Simulation summary

According to PBEsol, ordered AlP0.4As0.6 (I-4m2) has an average volume per atom of 21.9 Å3/atom.

According to BLYP, Ta2NbSi6 (C222) (+1% (001) biaxial strain) has a D(E) averaged from about 0.2 eV below to about 0.2 eV above EF of 0.329 states/eV per atom.

According to PET-MAD-S 1.6 (machine-learned potential), In2WO6 (P42/mnm) (+1% (001) biaxial strain) (remark: without LO-TO splitting) has an ω_max(Γ) of 836 1/cm.

According to PBE, Ag5CuSn6 (P-3m1) has an average volume per atom of 23.1 Å3/atom.

At the mBJ level, BeZnSeTe (P3m1) shows a hole effective mass (harmonic mean over directions) of 0.383 m0.

According to BLYP, tetragonal sodium metatantalate has an average volume per atom of 12.5 Å3/atom. When NaTaO3 (Pnma) is measured, the volume is 12.54 Å³/atom (diffraction).

At the r2SCAN level, a 2D sheet of WSSe shows an E_vac − E_VBM of 5.56 eV.

According to PET-MAD-S 1.6 (machine-learned potential), a sheet of SnSe2 has a mean 2D Young's modulus of 57.02 N/m.

According to LAK, PbCaTi2O6 (R3m) has a theoretical band-gap energy of 2.98 eV.

At the PBE level, Na2Pd3Ni3Ge4 (P6/mmm) shows an average volume per atom of 16.8 Å3/atom.

At the CHGNet 0.3.0 (machine-learned potential) level, half-Heusler ScPtSb shows an average volume per atom of 22.0 Å3/atom.

According to PBE, Ruddlesden-Popper Sr2HfO4 (I4/mmm) has a length of lattice vector a of 4.115 angstrom, a c-axis lattice parameter of 12.83 angstrom, a crystal density of 6.388 g/cm³, an average nearest-neighbour interatomic distance of 2.173 angstrom, a shortest center-to-vertex distance in the O coordination polyhedron of 2.057 angstrom and a longest O bond length in the first coordination shell of 2.103 angstrom.